How well do first-principles methods describe K2PtF6 (P-3m1)?

Lattice constant c: calculated: PBEsol 4.602 Å; PBE 4.775 Å | lab: 4.64 Å (trigonal); 4.635 Å (298 K, powder X-ray diffraction)
Lattice constant a: calculated: PBEsol 5.782 Å; r2SCAN 5.773 Å; PBE 5.9 Å | lab: 5.76 Å (trigonal)
Formation energy: calculated: LDA -2.374 eV/atom; HSE06 -2.261 eV/atom; PET-MAD-S 1.6 (machine-learned potential) -2.407 eV/atom; PET-MAD-S 1.6+D3(BJ) (machine-learned potential) -2.422 eV/atom; PBE -2.156 eV/atom; rev-vdW-DF2 -2.226 eV/atom; PBEsol -2.161 eV/atom; r2SCAN -2.384 eV/atom; r2SCAN+rVV10 -2.414 eV/atom; SCAN -2.412 eV/atom | lab: -2055 kJ/mol, or -2.367 eV per atom (formation enthalpy, at 298 K, by solution calorimetry)
Volume: calculated: SCAN 14.34 Å³/atom; optB88-vdW 14.33 Å³/atom; r2SCAN+rVV10 14.16 Å³/atom; PET-MAD-S 1.6 (machine-learned potential) 14.61 Å³/atom; HSE06 15.46 Å³/atom; vdW-DF-cx 14.99 Å³/atom; rev-vdW-DF2 14.97 Å³/atom; r2SCAN 14.65 Å³/atom; PET-MAD-S 1.6+D3(BJ) (machine-learned potential) 14.28 Å³/atom; SevenNet-0 (machine-learned potential) 15.85 Å³/atom; LDA 13.2 Å³/atom; PBE 16.08 Å³/atom; PBEsol 14.8 Å³/atom; MACE-MPA-0 (machine-learned potential) 16.38 Å³/atom | lab: 14.81 Å³/atom (diffraction)